How well do first-principles methods describe Ag3Sb (Pmmn)?

Formation energy
- calculated, r2SCAN-L: 0.047 eV/atom
- calculated, OFR2: 0.046 eV/atom
- calculated, DFT-HSE06: -0.016 eV/atom
- calculated, DFT-PBE: 0.027 eV/atom
- calculated, DFT (LDA): 0.038 eV/atom
- calculated, r2SCAN+D4: 0.031 eV/atom
- calculated, the RPA on formation and cohesion (on PBEsol's orbitals): 0.03 eV/atom
- calculated, MACE-MPA-0 (machine-learned potential): 0.016 eV/atom
- calculated, PET-OMat-S (machine-learned potential): 0.019 eV/atom
- calculated, DFT-PBEsol: 0.015 eV/atom
- calculated, PET-OMAD-S (machine-learned potential): 0.021 eV/atom
- calculated, DFT-r2SCAN: 0.044 eV/atom
- experiment: 1.13 kJ/mol, or 0.002928 eV/atom (formation enthalpy, powder, EMF of galvanic cells)

Volume
- calculated, CHGNet 0.3.0 (machine-learned potential): 19.91 Å³/atom
- calculated, vdW-DF-cx: 19.17 Å³/atom
- calculated, MS0: 18.81 Å³/atom
- calculated, DFT-r2SCAN: 19.46 Å³/atom
- calculated, PET-MAD-S 1.6 (machine-learned potential): 19.3 Å³/atom
- calculated, PET-OMAD-S (machine-learned potential): 18.62 Å³/atom
- calculated, DFT (LDA): 18.34 Å³/atom
- calculated, DFT-HSE06: 19.65 Å³/atom
- calculated, PET-OMat-S (machine-learned potential): 19.81 Å³/atom
- calculated, DFT-PBE: 19.91 Å³/atom
- calculated, DFT-PBEsol: 18.63 Å³/atom
- calculated, r2SCAN+SOC: 19.45 Å³/atom
- calculated, HSE12: 19.63 Å³/atom
- calculated, OFR2: 18.88 Å³/atom
- experiment: 19.03 Å³/atom (diffraction)